## TiNiSi in F-43m, at p = 10 GPa
GW (G0W0@PBE) results
calculated energy gap: 1.20 eV

## GaAl2PN4 in I-42m, in the GaAl2BN4 lattice
GGA-PBEsol results
calculated energy gap: 0.00 eV

## ordered Sc0.5Al0.5N in P3m1
GW (G0W0@PBE) results
calculated energy gap: 4.10 eV

## rock-salt SrO, (111)-plane biaxial strain: +1%
HSE06@PBE results
calculated energy gap: 5.00 eV
measured: unstrained SrO (Fm-3m): band gap 5.77 eV

## ordered Zn0.5Cd0.5Se in P-4m2
MS2 results
calculated energy gap: 1.18 eV
measured: Zn0.5Cd0.5Se (alloy, F-43m): band gap 2.1 eV (experimental value quoted from Adachi's 2009 compilation)

## rock-salt NaF in Fm-3m, -2% uniaxial strain along [110]
GGA-PBEsol results
calculated energy gap: 6.20 eV
measured: unstrained NaF (Fm-3m): band gap 11.5 eV

## ordered Sc0.5In0.5N in R3m, (0001)-plane biaxial strain: +1.6%
GGA-PBE results
calculated energy gap: 1.16 eV

## ordered Mg0.5Zn0.5Se in P3m1, (0001) in-plane biaxial strain of +2%, no out-of-plane cell relaxation
GGA-PBEsol results
calculated energy gap: 1.41 eV

## rock-salt TiC, +3.38% [110]/[001] shear strain
vdW-DF-cx results
calculated energy gap: 0.00 eV

## body-centered cubic V
r²SCAN results
calculated energy gap: 0.00 eV
measured: band gap 0 eV (a metal, no gap)

## Sc3BTl in Pm-3m
DFT-LDA results
calculated energy gap: 0.00 eV

## GaBNP in P3m1, -1.5% biaxial strain in the (0001) plane
GGA-PBEsol results
calculated energy gap: 0.47 eV